PET-OMat-S (machine-learned potential) run on As1 Na3 Sb2 Sr3 [#189] finished: volume per atom = 31.0 Å³ per atom
DFT (PBEsol) run on Cu1 Li5 O4 [#12] finished: volume per atom = 9.4 Å³ per atom
PET-OMAD-S (machine-learned potential) run on In3Y2SbTe6 [Cm] finished: volume per atom = 32.5 Å³ per atom
HSEsol+SOC run on P1 Rh3 Y1 [#107] finished: volume per atom = 15.8 Å³ per atom
DFT (PBEsol) run on Mg1 Se3 Si1 [#148] finished: volume per atom = 21.0 Å³ per atom
PET-OMAD-S (machine-learned potential) run on As1 Li6 Sb1 [#123], 1/1 superlattice finished: volume per atom = 15.6 Å³ per atom
DFT (PBEsol) run on Cd2 Ga1 N4 P1 [#31] finished: volume per atom = 12.2 Å³ per atom
DFT (PBEsol) run on Ce1 O1 Sb1 Ta1 [#129] finished: volume per atom = 19.4 Å³ per atom
HISS+SOC run on MoTa2W3 [Cmm2] finished: volume per atom = 16.4 Å³ per atom
HSE06 hybrid DFT run on C1 Cs1 N1 O1 [#160] finished: volume per atom = 27.6 Å³ per atom
r2SCAN meta-GGA run on Cu1 Ir2 Y2 [#71] finished: volume per atom = 19.5 Å³ per atom
optB88-vdW run on Ge1 Ti3 [#63] finished: volume per atom = 16.1 Å³ per atom
SevenNet-0 (machine-learned potential) run on Cu2 Ga1 In1 S2 Se2 [#42] finished: volume per atom = 22.0 Å³ per atom
vdW-DF-C09 run on Mg1 O3 Zn2 [#156] finished: volume per atom = 12.0 Å³ per atom
optB88-vdW run on Ca4N2HI [R-3m] finished: volume per atom = 19.4 Å³ per atom
DFT (PBEsol) run on Br6 In2 Se1 [#87] finished: volume per atom = 29.4 Å³ per atom
optPBE-vdW run on Ti3Ni2Ag3 [P-62m] finished: volume per atom = 15.7 Å³ per atom
MACE-MPA-0 (machine-learned potential) run on Mg1 N1 O1 Y1 [#26] finished: volume per atom = 14.5 Å³ per atom
SevenNet-l3i5 (machine-learned potential) run on Mg2ZnCdTe4 [Pm] finished: volume per atom = 33.8 Å³ per atom
HSE06 hybrid DFT run on Al1 Sb1 [#136], uniaxially strained by -0.5% along [110] finished: volume per atom = 30.8 Å³ per atom [expt.: unstrained Al1 Sb1 (F-43m): volume = 28.86 Å³/atom (diffraction)]
r²SCAN-L run on rutile SnO2 [P42/mnm] finished: volume per atom = 12.2 Å³ per atom [expt.: volume = 11.97 Å³/atom (diffraction)]
r2SCAN meta-GGA run on As2 O1 Zr2 [#12] finished: volume per atom = 20.0 Å³ per atom
Stillinger-Weber (force field) run on Cd2Zn4S3Se3 [P3m1] finished: volume per atom = 22.9 Å³ per atom
EAM (force field) run on Al7 Ti1 [#10] finished: volume per atom = 16.9 Å³ per atom
HSE12s run on dhcp Pd, uniaxially strained by -0.8% along [11-20] finished: volume per atom = 15.2 Å³ per atom [expt.: unstrained Pd (Fm-3m): volume = 14.71 Å³/atom (diffraction)]
SevenNet-l3i5+D3(BJ) (machine-learned potential) run on Ge1 S2 [#14] finished: volume per atom = 23.2 Å³ per atom [expt.: Ge1 S2 (I-42d): volume = 22.88 Å³/atom (diffraction)]
SevenNet-0 (machine-learned potential) run on NiCu3 [Pm-3m] finished: volume per atom = 11.6 Å³ per atom
DFT (PBEsol) run on TiSi2-type RuAl2, under an applied pressure of 8 GPa finished: volume per atom = 13.2 Å³ per atom
PBEsol+D3 run on Ca1 S4 Sr3 [#123] finished: volume per atom = 25.2 Å³ per atom
TPSS run on Li2SnPbSe3 [Cm] finished: volume per atom = 25.1 Å³ per atom
HISS run on Ta3NbMo2 [P4/mmm] finished: volume per atom = 17.0 Å³ per atom
PET-OMAD-S (machine-learned potential) run on C1 Hf2 [#164] finished: volume per atom = 16.2 Å³ per atom